With GW (G0W0@PBE), we obtain for orthorhombic Ta2MoO8 in Cmm2 an E_onset (α = 10 μm⁻¹) of 3.708 eV, a reflectance at 589 nm of 16.76 %, a n(589 nm) of 2.386, an extinction coefficient k at 589 nm of 0.000, a n(193 nm) of 2.102 and an extinction coefficient k at 193 nm of 1.215. With PBEsol, we obtain for rhombohedral CaNiF6 in R-3 ((11-20) in-plane biaxial strain of +3.6%) an E_onset (α = 10 μm⁻¹) of 2.559 eV, an extinction coefficient k at 589 nm of 0.103, a n(193 nm) of 0.737 and an extinction coefficient k at 193 nm of 0.014. Calculations on orthorhombic Zn2Cd2S2SeTe in Ama2 with PBEsol yield an E_onset (α = 10 μm⁻¹) of 2.490 eV, a reflectance at 589 nm of 26.20 %, a n(589 nm) of 3.072, an extinction coefficient k at 589 nm of 0.259, a n(193 nm) of 1.964 and an extinction coefficient k at 193 nm of 2.029. Calculations on Pb4GaTaO8 in Cmmm with r2SCAN yield an E_onset (α = 10 μm⁻¹) of 3.200 eV, a reflectance at 589 nm of 23.98 %, a n(589 nm) of 2.919, an extinction coefficient k at 589 nm of 0.015, a n(193 nm) of 2.242 and an extinction coefficient k at 193 nm of 1.933. With rev-vdW-DF2, we obtain for monoclinic gallium(II) bromide (GaBr2) in C2/m (external pressure of 6 GPa) an E_onset (α = 10 μm⁻¹) of 2.848 eV, a reflectance at 589 nm of 20.91 %, a n(589 nm) of 2.685, an extinction coefficient k at 589 nm of 0.001, a n(193 nm) of 2.128 and an extinction coefficient k at 193 nm of 1.392. Calculations on tetragonal GeHfO3 in P4mm with LAK yield an E_onset (α = 10 μm⁻¹) of 3.814 eV, a reflectance at 589 nm of 17.00 %, a n(589 nm) of 2.404, an extinction coefficient k at 589 nm of 0.000, a n(193 nm) of 2.252 and an extinction coefficient k at 193 nm of 1.688. With DD-r2SCANH, we obtain for cubic Ba2MgSeO6 in Fm-3m an E_onset (α = 10 μm⁻¹) of 5.338 eV, a reflectance at 589 nm of 10.10 %, a n(589 nm) of 1.932, an extinction coefficient k at 589 nm of 0.000, a n(193 nm) of 1.996 and an extinction coefficient k at 193 nm of 0.160. With HSE06, we obtain for orthorhombic ZnHfO3 in Pnma an E_onset (α = 10 μm⁻¹) of 5.843 eV, a reflectance at 589 nm of 11.89 %, a n(589 nm) of 2.053, an extinction coefficient k at 589 nm of 0.000, a n(193 nm) of 2.778 and an extinction coefficient k at 193 nm of 0.298. With PBEsol, we obtain for orthorhombic lead hexafluorozirconate (PbZrF6) in Cmme an E_onset (α = 10 μm⁻¹) of 5.537 eV, a reflectance at 589 nm of 8.482 %, a n(589 nm) of 1.822, an extinction coefficient k at 589 nm of 0.000 and a n(193 nm) of 2.783. Calculations on kesterite-type CZGS (-1% [110] uniaxial strain) with r2SCAN yield an E_onset (α = 10 μm⁻¹) of 1.839 eV, a reflectance at 589 nm of 29.91 %, a n(589 nm) of 3.074, an extinction coefficient k at 589 nm of 0.973, a n(193 nm) of 2.797 and an extinction coefficient k at 193 nm of 1.444. Measurements on unstrained Cu2ZnGeS4 (I-4) find a refractive index of 2.65 (at 886 nm, variable-angle spectroscopic ellipsometry). Calculations on Cd8S6TeSe in Pm (on the lattice of Hg8S6TeSe) with HSE06 yield an E_onset (α = 10 μm⁻¹) of 3.307 eV, a reflectance at 589 nm of 20.21 %, a n(589 nm) of 2.629, an extinction coefficient k at 589 nm of 0.096, a n(193 nm) of 2.172 and an extinction coefficient k at 193 nm of 1.540. With PBEsol, we obtain for tetragonal TlAu2PO4 in I-42m an E_onset (α = 10 μm⁻¹) of 1.875 eV, a reflectance at 589 nm of 27.03 %, a n(589 nm) of 2.977, an extinction coefficient k at 589 nm of 0.710, a n(193 nm) of 1.978 and an extinction coefficient k at 193 nm of 1.369. With HSE06, we obtain for trigonal CsKGe2P2 in P3m1 an E_onset (α = 10 μm⁻¹) of 2.246 eV, a reflectance at 589 nm of 31.04 %, a n(589 nm) of 3.481, an extinction coefficient k at 589 nm of 0.335, a n(193 nm) of 1.400 and an extinction coefficient k at 193 nm of 1.978. With PBEsol, we obtain for Hg2GeS4 in I-42m an E_onset (α = 10 μm⁻¹) of 2.286 eV, a reflectance at 589 nm of 28.68 %, a n(589 nm) of 3.270, an extinction coefficient k at 589 nm of 0.329, a n(193 nm) of 2.208 and an extinction coefficient k at 193 nm of 1.666. With GW (G0W0@HSE06), we obtain for orthorhombic silver indium ditelluride (AgInTe2) in Pna21 an E_onset (α = 10 μm⁻¹) of 2.168 eV, a reflectance at 589 nm of 30.13 %, a n(589 nm) of 3.384, an extinction coefficient k at 589 nm of 0.393, a n(193 nm) of 1.653 and an extinction coefficient k at 193 nm of 2.212. Experiment gives AgInTe2 (chalcopyrite, I-42d) a refractive index of 3.4. Calculations on orthorhombic arsenic(III) fluoride (AsF3) in Ama2 with TASK yield an E_onset (α = 10 μm⁻¹) of 7.348 eV, a reflectance at 589 nm of 3.257 %, a n(589 nm) of 1.440, an extinction coefficient k at 589 nm of 0.000, a n(193 nm) of 1.677 and an extinction coefficient k at 193 nm of 0.000. With PBEsol, we obtain for V2MoO8 in Cmm2 an E_onset (α = 10 μm⁻¹) of 2.329 eV, an extinction coefficient k at 589 nm of 0.248 and a n(193 nm) of 1.808. Calculations on K2YAsO4 in P2/m with HSE06 yield an E_onset (α = 10 μm⁻¹) of 4.573 eV, a reflectance at 589 nm of 13.91 %, a n(589 nm) of 2.190, an extinction coefficient k at 589 nm of 0.000, a n(193 nm) of 2.199 and an extinction coefficient k at 193 nm of 0.770. With r2SCAN, we obtain for monoclinic strontium yttrium ruthenate (Sr2YRuO6) in C2/m an E_onset (α = 10 μm⁻¹) of 2.306 eV, a reflectance at 589 nm of 23.14 %, a n(589 nm) of 2.849, an extinction coefficient k at 589 nm of 0.110, a n(193 nm) of 2.165 and an extinction coefficient k at 193 nm of 0.939. With r2SCAN+rVV10, we obtain for MgCdGe2O4 in Pmm2 an E_onset (α = 10 μm⁻¹) of 1.681 eV, a reflectance at 589 nm of 28.56 %, a n(589 nm) of 2.735, an extinction coefficient k at 589 nm of 1.168, a n(193 nm) of 1.825 and an extinction coefficient k at 193 nm of 0.951. With TASK, we obtain for cubic tetrachlorosilane (SiCl4) in I-43m (external pressure of 1 GPa) an E_onset (α = 10 μm⁻¹) of 8.277 eV, a reflectance at 589 nm of 4.707 %, a n(589 nm) of 1.554, an extinction coefficient k at 589 nm of 0.000, a n(193 nm) of 1.719 and an extinction coefficient k at 193 nm of 0.000. Calculations on AgNaIn2Te4 in I-42m with r2SCAN yield an E_onset (α = 10 μm⁻¹) of 1.905 eV, a reflectance at 589 nm of 25.86 %, a n(589 nm) of 2.947, an extinction coefficient k at 589 nm of 0.565, a n(193 nm) of 1.403 and an extinction coefficient k at 193 nm of 2.115. With M06-HF, we obtain for orthorhombic ordered Sc0.25Al0.75N in Amm2 (C2 ordered phase) an E_onset (α = 10 μm⁻¹) of 10.45 eV, a reflectance at 589 nm of 8.464 %, a n(589 nm) of 1.821, an extinction coefficient k at 589 nm of 0.000, a n(193 nm) of 1.960 and an extinction coefficient k at 193 nm of 0.000. With PBEsol, we obtain for cubic La3Cu3Sb4 in I-43d an E_onset (α = 10 μm⁻¹) of 1.108 eV, a reflectance at 589 nm of 54.65 %, a n(589 nm) of 4.495, an extinction coefficient k at 589 nm of 3.075, a n(193 nm) of 1.254 and an extinction coefficient k at 193 nm of 2.213.